Calculated properties

ZnInON (space group #26)
functional: r2SCAN
remark: without LO-TO splitting
maximum zone-center phonon frequency (no LO-TO splitting): 610 1/cm

Ba$_{2}$CaAl$_{2}$As$_{4}$ (space group #12)
functional: r2SCAN+rVV10
remark: without LO-TO splitting
maximum zone-center phonon frequency (no LO-TO splitting): 383 1/cm

CuInTeS (space group I212121)
functional: r2SCAN+rVV10
remark: without LO-TO splitting
maximum zone-center phonon frequency (no LO-TO splitting): 281 1/cm

Bi$_{12}$NiO$_{20}$ (space group #5)
functional: r2SCAN+U
remark: without LO-TO splitting
maximum zone-center phonon frequency (no LO-TO splitting): 627 1/cm

YNi$_{2}$ (space group #227)
functional: r2SCAN
remark: without LO-TO splitting
maximum zone-center phonon frequency (no LO-TO splitting): 251 1/cm

Na$_{2}$GeTeO$_{6}$ (space group #163)
functional: r2SCAN
remark: without LO-TO splitting
maximum zone-center phonon frequency (no LO-TO splitting): 727 1/cm

Ni$_{20}$Ga$_{3}$B$_{6}$ (space group #225)
functional: r2SCAN
remark: without LO-TO splitting
maximum zone-center phonon frequency (no LO-TO splitting): 575 1/cm

MnIn2SnO6 (space group R3)
functional: r2SCAN+U
remark: without LO-TO splitting
maximum zone-center phonon frequency (no LO-TO splitting): 621 1/cm

HfIrSn (space group P-62m)
functional: r2SCAN
remark: has imaginary modes; without LO-TO splitting
maximum zone-center phonon frequency (no LO-TO splitting): 208 1/cm

CaAl$_{2}$SiO$_{4}$(OH)$_{4}$ (space group #88)
functional: r2SCAN
remark: without LO-TO splitting
maximum zone-center phonon frequency (no LO-TO splitting): 3769 1/cm

C15 RbBi$_{2}$
functional: r2SCAN+rVV10
remark: without LO-TO splitting
maximum zone-center phonon frequency (no LO-TO splitting): 81 1/cm

molybdenum pentafluoride (space group #12)
functional: r2SCAN+U+rVV10
remark: without LO-TO splitting
maximum zone-center phonon frequency (no LO-TO splitting): 757 1/cm
observed: highest zone-centre phonon = 762 cm⁻¹ (powder, 298 K, infrared spectroscopy)

AgCN$_{4}$H$_{4}$ (space group #2)
functional: r2SCAN+rVV10
remark: without LO-TO splitting
maximum zone-center phonon frequency (no LO-TO splitting): 3467 1/cm

Ga$_{2}$GeO$_{5}$ (space group #63)
functional: r2SCAN
remark: without LO-TO splitting
maximum zone-center phonon frequency (no LO-TO splitting): 861 1/cm

ZrRuSi (space group P-62m)
functional: r2SCAN
remark: has imaginary modes; without LO-TO splitting
maximum zone-center phonon frequency (no LO-TO splitting): 385 1/cm

LaOBr (space group P4/nmm)
functional: r2SCAN
remark: without LO-TO splitting
maximum zone-center phonon frequency (no LO-TO splitting): 455 1/cm

corundum-type Mg$_{4}$Nb$_{2}$O$_{9}$
functional: r2SCAN
remark: without LO-TO splitting
maximum zone-center phonon frequency (no LO-TO splitting): 807 1/cm

TlNi$_{2}$S$_{2}$ (space group #139)
functional: r2SCAN
remark: without LO-TO splitting
maximum zone-center phonon frequency (no LO-TO splitting): 314 1/cm

Ba$_{5}$SrTe$_{6}$ (space group #12)
functional: r2SCAN+rVV10
remark: without LO-TO splitting
maximum zone-center phonon frequency (no LO-TO splitting): 122 1/cm

Tb$_{7}$MnI$_{12}$ (space group #148)
functional: r2SCAN+rVV10
remark: without LO-TO splitting
maximum zone-center phonon frequency (no LO-TO splitting): 219 1/cm

europium fluorochloride (space group #129)
functional: r2SCAN
remark: without LO-TO splitting
maximum zone-center phonon frequency (no LO-TO splitting): 314 1/cm

ZrSnO$_{4}$ (space group #15)
functional: r2SCAN
remark: without LO-TO splitting
maximum zone-center phonon frequency (no LO-TO splitting): 728 1/cm

PbAs$_{2}$O$_{6}$ (space group #162)
functional: r2SCAN
remark: without LO-TO splitting
maximum zone-center phonon frequency (no LO-TO splitting): 743 1/cm

skutterudite BaRu$_{4}$Sb$_{12}$
functional: r2SCAN
remark: without LO-TO splitting
maximum zone-center phonon frequency (no LO-TO splitting): 218 1/cm